VTaO4 in I-4m2, magnetic moments reversed on every other (001) plane by PBEsol (remark: doubtful) -> N(E) within ~0.4 eV of E_F 0.474 states/eV per atom
HfVO4 in Pmn2_1 by PBEsol -> N(E) within ~0.4 eV of E_F 0.406 states/eV per atom, spin polarization around the Fermi energy 94.63 %, maximum local spin moment 0.965 Bohr magnetons, ΔE relative to P21/c 15.41 meV/atom
L11 CoPt, in the ferromagnetic phase by PBEsol -> N(E) within ~0.4 eV of E_F 1.123 states/eV per atom, spin polarization around the Fermi energy -61.27 %, maximum local spin moment 1.848 Bohr magnetons; vs experiment: CoPt (P4/mmm): ordered moment 1.7 μB (for Co, on a powder)
PdPt2Te3 in Cmc2_1, +2% biaxial strain parallel to (001), zero out-of-plane strain by PBE -> N(E) within ~0.4 eV of E_F 0.591 states/eV per atom, avg. in-plane stress (+ = tension) 4.368 GPa
W in I4/mmm by PBEsol -> N(E) within ~0.4 eV of E_F 0.727 states/eV per atom, highest Γ-point phonon frequency of the simulation cell 231.0 1/cm
VSSe in P3m1 by PBE+D3(BJ) -> N(E) within ~0.4 eV of E_F 0.504 states/eV per atom, spin polarization around the Fermi energy -14.80 %, maximum local spin moment 0.775 Bohr magnetons
CoNi3Si8 in Cmmm, +3% [010] uniaxial strain by PBEsol -> N(E) within ~0.4 eV of E_F 0.212 states/eV per atom, strain energy 4.619 meV/atom, stress along the uniaxial loading direction (positive for tension) 3.381 GPa
TaPt2Si3 in Pmc2_1 by r²SCAN -> N(E) within ~0.4 eV of E_F 0.270 states/eV per atom
TiVCo2Si2 in Pmc2_1, -2.4% [001] uniaxial strain by PBE -> N(E) within ~0.4 eV of E_F 0.801 states/eV per atom, strain energy 5.487 meV/atom, stress along the uniaxial loading direction (positive for tension) -5.705 GPa
Nb8C3N5 in Amm2 by PBEsol -> N(E) within ~0.4 eV of E_F 0.417 states/eV per atom
HfTaNb4N6 in P3m1 by PBEsol -> N(E) within ~0.4 eV of E_F 0.244 states/eV per atom
TaVCN in P-6, lattice fixed to that of TaNbCN by r²SCAN -> N(E) within ~0.4 eV of E_F 0.402 states/eV per atom
TaNBr in P-3m1 by PBE -> N(E) within ~0.4 eV of E_F 0.523 states/eV per atom
Mg6AuAg in P4/mmm, P4/mmm ordering, 33% unlike pairs by PBEsol -> N(E) within ~0.4 eV of E_F 0.338 states/eV per atom
HfTiSe4 in P2_1/c, 6 GPa by r²SCAN -> N(E) within ~0.4 eV of E_F 0.163 states/eV per atom, enthalpy relative to the R-3m phase -211.6 meV/atom
elemental phosphorus (P) in Cmce by LDA -> N(E) within ~0.4 eV of E_F 0.090 states/eV per atom